Computed values

Crystal, Symmetry, Case, experiment, Functional, Remark, Result
Rh4IrCo5La2, C2/m, -, -, MACE-MPA-0 (machine-learned potential), -, formation energy -0.17 eV per atom
(11-20) CsHSe surface, R3m, 8.4 Å thin film, -, HSE06, -, electron affinity 1.42 eV
PtNiCo8Pd2Cu4, I4/mmm, -, -, PBEsol, -, calculated band gap 0.00 eV
(0 1 0) BiYO4 surface, C2/c, 5.5 Å thin film, -, PBEsol, -, surface energy 1.38 J/m²
(1 0 1) In4PdY5 surface, P4/mmm, 10.3 Å thin film, -, r²SCAN, -, work function 3.57 eV
(1 1 0) AlIrTiMg surface, F-43m, 4.4 Å thin film, -, PBEsol, -, surface energy 1.71 J/m²
(1 1 0) AlTiZr2 surface, Fm-3m, 4.8 Å thin film, -, PBEsol, -, calculated band gap 0.00 eV
TaScMg2O6, R3, "neutral scandium vacancy, supercell size: 40 atoms, reference: pure elements", -, HSE06, -, formation energy 13.89 eV
LaRh6Se8, R-3, "N substituting for Se (3-fold site), 1 in 16", -, optB88-vdW, -, density of states within about 0.4 eV of the Fermi level 0.491 states/eV per atom
Cs4RuO4, C2/m, "(010) surface, 6.6 Å film", -, HSE06, -, net magnetic moment 0.22 μB per atom
ZnCu7, Fm-3m, "neutral carbon interstitial, simulation box of 32 atoms", -, HSE03, -, density of states within about 0.4 eV of the Fermi level 0.228 states/eV per atom
(1 1 0) CoRuZrHf surface, F-43m, 4.5 Å thin film, -, r²SCAN+SOC, -, net magnetic moment 0.06 μB per atom
(0 1 0) ordered InAs0.5Sb0.5 surface, C2/m, 10.1 Å thin film, -, HSE06, -, density of states within about 0.2 eV of the Fermi level 0.208 states/eV per atom
Al3Y9N2, P-3m1, "neutral yttrium vacancy (13-fold site), simulation box of 28 atoms", -, r²SCAN, -, largest shift of a host atom 0.345 Å
VIr2Zn, P4/mmm, "(110) surface, 9.9 Å film", -, PBEsol, -, surface energy 2.68 J/m²
(0 0 1) CuMn2As2O8 surface, P-1, 18.5 Å thin film, -, HSE12, -, calculated band gap 3.44 eV
(11-20) Sn2CdPb2S5 surface, R-3m, 4.1 Å thin film, -, PBEsol, -, electron affinity 3.26 eV
Co3Zn, R-3m, "(10-10) surface, 5.8 Å film", -, HSE06, -, density of states within about 0.2 eV of the Fermi level 0.246 states/eV per atom; spin polarisation near the Fermi level 14.35 %; largest spin moment on one atom 2.240 μB
(0 1 0) Sn4AuSb3 surface, Pmn2_1, 8.0 Å thin film, -, HSE06, -, calculated band gap 0.68 eV
Au7Ag3, C2/m, -, -, PBEsol, -, volume 16.8 Å³ per atom
LaScO3, P-6m2, -, LaScO3 (Pnma): band gap = 6.0 eV (onset of optical conductivity), PBEsol, -, calculated band gap 1.47 eV
(1 0 0) AlRh2Mg2 surface, P4/mbm, 9.4 Å thin film, -, SevenNet-l3i5 (machine-learned potential), -, surface energy 1.62 J/m²
PtCo4Mn3, P-4m2, "gallium on the cobalt site (site 3 of 3), 1 out of 16", -, r²SCAN, "doubtful: the run may have ended in a false, metastable or unconverged electronic or spin state", density of states within about 0.4 eV of the Fermi level 0.536 states/eV per atom; spin polarisation near the Fermi level -34.69 %; net spin moment of the cell 21.61 μB
(10-11) Rh2Cr2C surface, R-3m, 4.7 Å thin film, -, PBEsol, doubtful, net magnetic moment 0.14 μB per atom
(0 1 0) Pt3SSe3Te2 surface, Cm, 5.8 Å thin film, -, r²SCAN, -, work function 5.02 eV
In6N3PAs2, P31m, -, -, HSE06, -, density of states within about 0.4 eV of the Fermi level 0.098 states/eV per atom
ZrSnS4, P21, "(100) surface, 18.7 Å film", -, PET-OMAD-S (machine-learned potential), -, surface energy 0.50 J/m²
AlAu3, Fmmm, -, -, PBEsol, doubtful: it relaxed to a cell whose proportions differ from the given one's by over 8%, volume 16.6 Å³ per atom
MnMoTa2, P4/mmm, -, -, PBEsol, -, lowest optical phonon at the zone centre (negative if imaginary) 94.95 cm⁻¹
ordered In0.875Ga0.125P, Fmm2, "neutral phosphorus-on-indium antisite defect (site 2 of 3), simulation box of 32 atoms", -, DD-r²SCANH, -, calculated widest gap near the Fermi level 0.537 eV; calculated gap between filled and empty levels 0.454 eV
Ge2Te3, P-31m, -, -, rVV10, -, calculated band gap 0.00 eV
(1 1 0) MoGeSi surface, P4/mmm, 9.2 Å thin film, -, PBEsol, -, surface energy 2.16 J/m²